DFT results

formula	symmetry	system	measured	functional	volume [Å³/atom]
orthorhombic NiTiSi	Pnma	-	volume = 13.19 Å³/atom (diffraction)	r2SCAN meta-GGA	13.0
Ni6Si2B	P-62m	-	volume = 10.38 Å³/atom (diffraction)	r2SCAN meta-GGA	10.0
h-RuZrAs	-	-	-	r2SCAN+rVV10	16.3
filled skutterudite Ru4ThP12	-	-	-	r2SCAN meta-GGA	15.5
betaII-ZnLi2SiO4	-	-	-	r2SCAN meta-GGA	10.1
HfTi2Os3	P4/mmm	-	-	r2SCAN meta-GGA	15.5
KIO2F2	Pca2_1	-	volume = 17.53 Å³/atom (diffraction)	r2SCAN meta-GGA	17.4
simple cubic Sb	-	no spin	Sb (Pm-3m): volume = 31.55 Å³/atom (diffraction)	r2SCAN+rVV10	29.0
AlBe2Ir	Fm-3m	-	-	GGA-PBE	11.1
AlYC	Cmcm	-	-	r2SCAN meta-GGA	17.9
AsTe4I	P3m1	-	-	r2SCAN+rVV10	32.9
AlSiTe3	P-31m	-	-	r2SCAN+rVV10	29.2
ZnHg2Te2I2	P1	-	-	r2SCAN+rVV10	35.3
Tl3NaSe4	I422	-	-	r2SCAN+rVV10	26.9
Li4O3	C2/m	-	-	r2SCAN meta-GGA	8.4
MgB2N2	P63/mmc	-	-	r2SCAN meta-GGA	7.2
PdMgSr	P4/nmm	-	-	GGA-PBEsol	24.8
Be2SiSe4	I-4	-	-	r2SCAN meta-GGA	20.1
CaMg2Ga2	I4/mmm	-	-	r2SCAN meta-GGA	22.5
Ca11Sb10	I4/mmm	-	-	r2SCAN+rVV10	29.4
AlNaSi3O8	P-1	-	volume = 12.77 Å³/atom (diffraction)	r2SCAN meta-GGA	12.8
CsCrI3	C2/c	-	-	r2SCAN+rVV10	38.8
Ag3PtBa	I4mm	-	-	r2SCAN meta-GGA	23.3
TiGa2Al	I4/mmm	-	-	r2SCAN meta-GGA	15.3
TlGeIBr2	Cm	-	-	r2SCAN+rVV10	36.0
L12 ZrRh3	Pm-3m	-	volume = 14.68 Å³/atom (diffraction)	r2SCAN meta-GGA	15.2
Au3Ba2Na	P-3m1	-	-	r2SCAN meta-GGA	29.5
TcLi2N3	C2/m	-	-	r2SCAN meta-GGA	9.2
Co3Hf	Pm-3m	-	-	r2SCAN meta-GGA	12.7
Al2Sr3As4	C2/c	-	-	r2SCAN+rVV10	26.6
Zr2Rh	P6222	-	-	GGA-PBEsol	19.2
Al2BaSe4	Cccm	-	-	r2SCAN meta-GGA	29.3